Computed values

Task: estimate the HSE result for Ga2SbP (I-42d).
Answer: net spin moment 0.00 μB per atom

Task: estimate the r2SCAN+U+rVV10 result for SiO2 (C2/m, No. 12).
Answer: calculated smallest direct gap 5.80 eV
Measurements on SiO2 (P42/mnm) find an optical gap of 8.75 eV (single crystal, 290 K, optical absorption threshold).

Task: estimate the r2SCAN+rVV10 result for Zn4Ga2Te5 (I41/amd, No. 141).
Answer: calculated Kane energy parameter of the lowest vertical band-to-band transition 1.40 eV

Q: What does r²SCAN give for MgV2N3 (P63/mmc)?
A: The ρ is 5.27 g/cc, the energy relative to competing phases is 61 meV per atom, the atomization energy per atom is 5.43 eV atom⁻¹ and the electronic density of states at the Fermi level N(EF) is 0.49 per eV per atom.